According to DFT (r2SCAN), Ta2HfC2Si in I4mm (on the lattice of Ta2NbC2Si) has a lowest ω_opt(Γ) (< 0 if imaginary) of 85.88 cm^-1. At the r2SCAN+D3(BJ)-ATM level, MgHfGeO5 in No. 36 shows a ΔH_f of -2.79 eV/atom. According to r2SCAN+D3(BJ), indium(II) selenide in No. 12 (+1.5% (100) biaxial strain, out-of-plane dimension fixed) (remark: doubtful: it relaxed to a cell whose proportions differ from the given one's by over 8%; without LO-TO splitting) has a maximum zone-center phonon frequency (no LO-TO splitting) of 218 cm^-1. Experiment gives unstrained InSe (γ (3R), R3m) a highest zone-centre phonon of 225 cm⁻¹ (single crystal, A1 nonpolar mode, Raman scattering). At the SevenNet-l3i5 (machine-learned potential) level, YCuAl2 in No. 63 (remark: doubtful: it relaxed to a cell whose proportions differ from the given one's by over 8%) shows a V/N of 18.4 Å³/atom. According to rVV10, ordered Mo0.75W0.25S3 in No. 75 has an effective mass of electrons of 0.40 m_0. At the DFT-PBEsol level, LaNiSn in P4/nmm shows a calculated energy gap of 0.00 eV. Experimentally, LaNiSn (Pnma) has a band gap of 0 eV (a metal, no gap). According to rMS-RPBEl, MgBeSi2As4 in I-4 has a V/N of 21.7 Å³/atom. At the DFT (r2SCAN) level, K2NaInI4 in P2/m shows a ΔH_f of -1.45 eV/atom. According to DFT-PBEsol, Na2AgTlBr2Cl4 in P1 has an effective mass of electrons of 0.51 m_0. According to hybrid DFT (HSE06), Mg2Sc3AlO8 in No. 166 has a calculated energy gap of 6.11 eV. At the hybrid DFT (HSE06) level, CsKSe in No. 216 shows a V/N of 44.8 Å³/atom. According to PBEsol+SOC, A15 Fe in Pm-3n (+2.4% biaxial strain in the (001) plane) (remark: doubtful: the result may owe much to the strain of another method's geometry) has a maximum site-projected spin moment of 2.493 Bohr magnetons. In the lab, unstrained Fe (γ, Fm-3m) shows an ordered moment of 0.7 μB (for Fe, neutron diffraction). According to r2SCAN+D3(BJ), 1T-tantalum(IV) selenide (uniaxially strained by -0.8% along [11-20]) has a V/N of 21.9 Å³/atom. In experiments on unstrained TaSe2 (P63/mmc), the volume is 21.75 Å³/atom (diffraction). According to DFT (r2SCAN), LiIrBi2O6 in No. 146 has a V/N of 12.6 Å³/atom. According to hybrid DFT (HSE06), tantalum disilicide in No. 63 (remark: without LO-TO splitting) has a maximum zone-center phonon frequency (no LO-TO splitting) of 446 cm^-1. According to DD-RSH-CAM, Na2Pd3O4 in No. 71 (uniaxially strained by +1% along [001]) has a calculated min. direct gap of 2.893 eV. At the r2SCAN+rVV10 level, W2S3Te in P3m1 (+1% uniaxial strain along [11-20]) shows a calculated energy gap of 0.40 eV. According to LC-ωPBE, Sr2InO3Cl in No. 129 has a calculated energy gap of 8.93 eV. At the DFT-PBEsol level, Fe9Zn2Cd in No. 65 (remark: doubtful) shows a V/N of 11.5 Å³/atom. According to r2SCAN+rVV10, W3HfSe4Te4 in No. 25 (remark: without LO-TO splitting) has a maximum zone-center phonon frequency (no LO-TO splitting) of 263 cm^-1. At the hybrid DFT (HSE06) level, LaRuCuB2 in I-4m2 (remark: without LO-TO splitting) shows a maximum zone-center phonon frequency (no LO-TO splitting) of 550 cm^-1. According to DFT (r2SCAN), Cr4Ru in No. 87 (+1% (001) biaxial strain) has a V/N of 12.0 Å³/atom. At the rVV10 level, ordered ZnSe0.5S0.25Te0.25 in No. 6 shows a V/N of 23.7 Å³/atom. At the DFT (r2SCAN) level, Rh3PtGa2 in No. 10 (+2% (001) biaxial strain) (remark: without LO-TO splitting) shows a maximum zone-center phonon frequency (no LO-TO splitting) of 243 cm^-1.